{"compound": "K2PtS2(010) surface", "space_group": "Immm", "system": "d_slab = 13.7 Å", "method": "HSE06@PBE", "calculated minimum direct energy gap [eV]": 2.318}
{"compound": "KLi2PS4", "space_group": "I-42m", "method": "GGA-PBE", "calculated minimum direct energy gap [eV]": 2.474}
{"compound": "rhombohedral Al4C3(11-20) surface", "system": "d_slab = 8.4 Å", "method": "GGA-PBE", "calculated minimum direct energy gap [eV]": 1.180}
{"compound": "Mg2PCl(11-20) surface", "space_group": "P-6m2", "system": "d_slab = 13.4 Å", "method": "HSE06@PBE", "calculated minimum direct energy gap [eV]": 2.367}
{"compound": "In3P2As(11-20) surface", "space_group": "P3m1", "system": "d_slab = 6.3 Å", "method": "GGA-PBEsol", "calculated minimum direct energy gap [eV]": 0.808}
{"compound": "Pb3STe2", "space_group": "I4/mmm", "method": "GLLB-SC", "calculated minimum direct energy gap [eV]": 0.723}
{"compound": "Ga2Te5", "space_group": "I4/m", "system": "(100) surface, 7.9 Å film", "method": "GGA-PBEsol", "calculated minimum direct energy gap [eV]": 1.178, "measured": "Ga2Te5 (I4/m): smallest direct gap 1.36 eV (film, optical absorption corrected for scattering)"}
{"compound": "GeO", "space_group": "P4/nmm", "method": "GLLB-SC", "calculated minimum direct energy gap [eV]": 3.072}
{"compound": "BiSbTe3", "space_group": "P2/m", "system": "two-dimensional crystal, 1 layer thick", "method": "PBE+D3", "calculated minimum direct energy gap [eV]": 1.078}
{"compound": "4H-SiC(10-10) surface", "system": "10.7 Å thick hydrogen-passivated film", "method": "LDA", "calculated minimum direct energy gap [eV]": 2.611, "measured": "bulk SiC (3C, F-43m): smallest direct gap 6.0 eV (298 K)"}
{"compound": "zinc-blende GaP", "space_group": "F-43m", "method": "HSE06@PBE", "calculated minimum direct energy gap [eV]": 2.773, "measured": "smallest direct gap 2.78 eV (zincblende, 300 K, at zone centre)"}
{"compound": "Ga2NAs(11-20) surface", "space_group": "P3m1", "system": "d_slab = 9.0 Å", "method": "HSE", "calculated minimum direct energy gap [eV]": 0.970}
{"compound": "ScIn2Cu3O6", "space_group": "C2/m", "method": "GGA-PBEsol", "calculated minimum direct energy gap [eV]": 1.113}
{"compound": "Ge5Si", "space_group": "Imm2", "method": "PBE0@PBE", "calculated minimum direct energy gap [eV]": 1.772}
{"compound": "CdHgSSe(11-20) surface", "space_group": "R3m", "system": "d_slab = 6.4 Å", "method": "r²SCAN", "calculated minimum direct energy gap [eV]": 1.422}
{"compound": "scheelite-type YAsO4(001) surface", "space_group": "I4_1/a", "system": "d_slab = 11.1 Å", "method": "LAK", "calculated minimum direct energy gap [eV]": 4.739}